compound, space group, system, theory, remark, result, lab value
hexagonal ZrLa₂N₂S₂, "P-6m2, hexagonal", -, GGA-PBE, -, conduction-band effective mass 0.30 m0, -
orthorhombic AlFe₂O₄, "Imma, orthorhombic", -, r²SCAN, not the ground state, density 4.732 g/cc; average nearest-neighbor distance 1.933 Å; unit cell dimension a 5.791 Å; lattice parameter b 5.794 Å; cell length c 8.477 Å; average Fe-site bond length (first coordination sphere) 2.013 Å, -
PbO, Pmn21, +1.6% biaxial strain in the (010) plane, rev-vdW-DF2, without LO-TO splitting, highest Γ-point phonon frequency 411 cm-1, -
corundum-type In₂O₃, -, -, SevenNet-l3i5+D3(BJ) (machine-learned potential), -, average volume per atom 13.0 Å^3/atom, volume = 12.61 Å³/atom (diffraction)
PtHfSe₄, -, two-dimensional crystal, GGA-PBEsol, -, ΔH_f -0.76 eV atom⁻¹, -
hexagonal SnAuCe, "P6₃mc, hexagonal", "uniaxially strained by +2% along [0001], zero transverse strain", GGA-PBEsol, -, average nearest-neighbor distance 2.898 Å; minimum first-shell distance around Ce 3.066 Å; maximum first-shell bond length around cerium 3.775 Å, -
hexagonal ZnIrTh, "P-62m, hexagonal", -, r²SCAN, -, density of electronic states g(E) within roughly 0.2 eV on either side of the Fermi level 0.635 states/eV per atom, -
wurtzite InP, "P6₃mc, hexagonal", "uniaxially strained by +2% along [0001], zero transverse strain", r²SCAN, without LO-TO splitting, highest Γ-point phonon frequency 319 cm-1, "InP (F-43m): highest zone-centre phonon = 304 cm⁻¹ (at room temperature, by Raman scattering, on a single crystal)"
orthorhombic Sc₂BiN₃, "Immm, orthorhombic", -, PET-MAD-S 1.6+D3(BJ) (machine-learned potential), -, ΔH_f -1.19 eV atom⁻¹, -
spinel WNa₂O₄, -, "ε_biax = +2.4% in the (001) plane, all other strains zero", GGA-PBE, -, m_h* (harmonic average over directions) 4.427 m0; E(ε) − E(0) 5.013 meV atom⁻¹; mean in-plane stress σ_∥ (positive = tensile) 2.439 GPa, -
FeCl₃, -, two-dimensional crystal, r²SCAN, -, maximum atom-resolved spin moment 3.978 Bohr magnetons, -
cubic Cu₂Mg, "Fd-3m, cubic", -, GGA-PBEsol, -, density of electronic states g(E) within roughly 0.2 eV on either side of the Fermi level 0.408 states/eV per atom; m.p. 1169 K, "melting point = 819 °C, or 1092 K (thermal analysis)"
rhombohedral GaBP₂, "R3m, rhombohedral", -, PET-OMat-S (machine-learned potential), -, average volume per atom 16.1 Å^3/atom, -
trigonal ordered Ga₂.₅Al₂.₅C₃As, "P3m1, trigonal", -, GGA-PBEsol, -, density 4.679 g/cc; average nearest-neighbor distance 2.066 Å; unit cell dimension a 3.463 Å; cell length c 24.11 Å; mean bond length between the As site and its 4 nearest neighbours 2.363 Å, -
δ-ZrH2, Fm-3m, -, PET-MAD-S 1.6 (machine-learned potential), -, average volume per atom 9.4 Å^3/atom, ZrH2 (I4/mmm): volume = 9.25 Å³/atom (diffraction)
stishovite (SiO₂), "P4₂/mnm, tetragonal", P = 1.5 GPa, non-SCC DFTB (tight binding), -, average volume per atom 7.5 Å^3/atom, SiO2 (P42/mnm) at ambient pressure: volume = 7.77 Å³/atom (diffraction)